[DFT (r2SCAN)] Bi2 O2 Se3 Sr2 (space group C2/m, #12), biaxially strained by +1.5% in the (001) plane: cell volume per atom = 25.3 Å³ per atom [observed: unstrained Bi2 O2 Se3 Sr2 (P21/c): volume 24.33 Å³/atom (295 K, diffraction)]
[hybrid DFT (HSE06)] Br2 H1 K1 (space group I4/mcm, #140), [001]–[100] shear strain: +1.5%: theoretical band-gap energy = 5.55 eV
[PET-OMat-S+D3(BJ) (machine-learned potential)] Cr2S3Se (space group P3m1): elastic constant C44 = 19.19 GPa, VRH Poisson's ratio = 0.236
[DFT-PBEsol] Co1 Ni4 Ru2 Si4 (space group P3m1, #156): density = 7.739 g/cm³, ⟨dNN⟩ = 2.350 Å, unit-cell parameter a = 3.891 Å, unit-cell parameter c = 9.952 Å, mean radius of the first coordination shell around the silicon site = 2.483 Å
[DFT-PBEsol] As1 Pd1 Rh1 (space group P-62m, #189), uniaxial strain ∥ [0001]: -1%: cell volume per atom = 14.5 Å³ per atom
[optB88-vdW] Br1 F1 Pb1 (space group C2/m, #12): cell volume per atom = 27.8 Å³ per atom [observed: Br1 F1 Pb1 (P4/nmm): volume 22.10 Å³/atom (diffraction)]
[DFT-PBEsol] chalcopyrite-type CuPN2, biaxially strained by +1.2% in the (001) plane: cell volume per atom = 9.7 Å³ per atom
[hybrid DFT (HSE06)] Nb5Cu (space group P4/mmm): theoretical band-gap energy = 0.00 eV
[PET-OMat-S (machine-learned potential)] Al3 As4 In2 Sb1 (space group Imm2, #44): Debye characteristic temperature from elastic data = 283.2 K
[hybrid DFT (HSE06)] TaRu4Al3 (space group P4/mmm): theoretical band-gap energy = 0.00 eV
[MACE-MPA-0 (machine-learned potential)] Cr1 Rh9 V2 (space group P4/mmm, #123): Hill shear modulus = 150.6 GPa, aggregate Young's modulus Y (VRH) = 378.4 GPa, elastic constant C11 = 415.2 GPa, elastic constant C12 = 184.8 GPa, elastic constant C13 = 181.4 GPa, elastic constant C33 = 402.5 GPa
[PET-OMAD-S (machine-learned potential)] In1 N2 Sc1 (space group Pmc2_1, #26): B0 = 136 GPa
[LAK] D022 NbAl3: cell volume per atom = 16.0 Å³ per atom
[MACE-MPA-0 (machine-learned potential)] Co1 Ni7 Si2 (space group I4/mmm, #139) (remark: not the ground state): wavenumber of the lowest-lying optical phonon at the Brillouin zone centre (negative if imaginary) = 111.5 cm^-1
[PET-OMAD-S (machine-learned potential)] Al6N3PAs2 (space group P3m1): E_form = -0.61 eV atom⁻¹
[SevenNet-0 (machine-learned potential)] Ba2 O9 Sn3 Sr1 (space group P4/mmm, #123): E_form = -2.22 eV atom⁻¹